Hg15Cd16CoO16Se16 (space group P1)
functional: HSE06
theoretical band gap: 0.30 eV

Sr<sub>3</sub>SeO<sub>6</sub> (space group R-3, no. 148)
functional: HSE06
theoretical band gap: 4.76 eV

K<sub>2</sub>Ga<sub>4</sub>O<sub>7</sub> (space group P-31m, no. 162)
functional: an optimally tuned hybrid with spin-orbit coupling
theoretical band gap: 6.09 eV

Cu<sub>8</sub>Au(BC<sub>4</sub>N<sub>4</sub>)<sub>7</sub>(CN)<sub>4</sub> (space group P-42m, no. 111)
functional: HSE06
theoretical band gap: 2.92 eV

MgZn<sub>3</sub>S<sub>4</sub> (space group P-43m, no. 215)
functional: G0W0 with spin-orbit coupling
theoretical band gap: 4.01 eV
expt.: Zn0.75Mg0.25S (alloy, P63mc): band gap = 3.95 eV (film, 300 K, optical transmission)

chalcopyrite cadmium germanium phosphide
functional: G0W0 with spin-orbit coupling
theoretical band gap: 1.65 eV
expt.: band gap = 1.8 eV

Ba7Ca(O2)8 (space group Cm)
functional: PBE0
theoretical band gap: 4.82 eV

WN<sub>16</sub>S<sub>15</sub>F<sub>48</sub> (space group Cm, no. 8)
functional: HSE06+D3
theoretical band gap: 5.56 eV